Calculations on a sheet of MoSeTe (+1.5% biaxial strain in its plane) with DFT (PBEsol) (remark: doubtful: the gap is so narrow that the bands may be crossed or inverted) yield a calculated electronic band gap of 0.1 eV.
With DFT (PBEsol), we obtain for K2NiF4-type MoSr2O4 (+1.2% uniaxial strain along [110]) a calculated electronic band gap of 0.0 eV. Measurements on unstrained MoSr2O4 (I4/mmm) find a band gap of 0 eV (a metal, no gap).
Calculations on CdMnTe2 (I-42d) with DFT (PBEsol) (remark: not the ground state; doubtful: the gap is so narrow that the bands may be crossed or inverted) yield a calculated electronic band gap of 0.1 eV. Experimentally, CdMnTe2 (alloy, F-43m) has a band gap of 2.2 eV (293 K, optical absorption edge).
With DFT (PBEsol), we obtain for ordered Sc0.6Ga0.4N (No. 139) (+2.4% biaxial strain in the (001) plane) a calculated electronic band gap of 0.4 eV.
Calculations on Ruddlesden–Popper Nb2SrLi2O7 (No. 63) with DFT (PBEsol) (remark: doubtful: the cell may not be fully relaxed) yield a calculated electronic band gap of 1.8 eV.
Calculations on Pd2TeSeS2 (No. 4) (at 4 GPa) with DFT (PBE) yield a calculated electronic band gap of 0.0 eV.
Calculations on ZnMgGe2O6 (No. 146) (at 6 GPa) with DFT (PBEsol) yield a calculated electronic band gap of 3.2 eV.
With HSE06@PBE, we obtain for hexagonal La2O2S (+2.4% biaxial strain in the (10-10) plane) a calculated electronic band gap of 4.2 eV.
With GLLB-SC, we obtain for Zn3MgS2Se2 (No. 156) (at 4 GPa) a calculated electronic band gap of 3.4 eV.
Calculations on Co2PCl (No. 160) (at 2 GPa) with rev-vdW-DF2 yield a calculated electronic band gap of 0.0 eV.
With DFT (PBE), we obtain for double perovskite AgCs2AsCl6 (+2.4% uniaxial strain along [001], other dimensions held) a calculated electronic band gap of 1.3 eV.
Calculations on ordered Ge0.4Si0.6 (No. 12) (+2% biaxial strain in the (001) plane, other dimensions held) with r2SCAN meta-GGA yield a calculated electronic band gap of 0.6 eV.
With DFT (PBE), we obtain for TiHfSrBaO6 (No. 216) a calculated electronic band gap of 2.4 eV.
With PBE+D3, we obtain for CaFCl (No. 194) (+1.5% uniaxial strain along [1-100], other dimensions held) a calculated electronic band gap of 5.5 eV.
Calculations on NiCuSrAs2 (No. 119) (+3% uniaxial strain along [100], other dimensions held) with DFT (PBEsol) yield a calculated electronic band gap of 0.0 eV.
With SCAN, we obtain for rock-salt HfN (No. 225) (at 1.5 GPa) a calculated electronic band gap of 0.0 eV. In the lab, HfN (Fm-3m) at ambient pressure shows a band gap of 0 eV (a metal, no gap).